r2SCAN0 run on jadarite B₃HLiNaO₈Si finished: volume per atom = 9.7 Å³/atom; vs experiment: volume = 9.90 Å³/atom (298 K, diffraction)
DD-RSH-CAM with spin-orbit coupling run on spinel cadmium thioindate, on the r2SCAN structure finished: computed smallest direct gap = 2.70 eV; vs experiment: smallest direct gap = 2.47 eV (300 K, photovoltaic effect)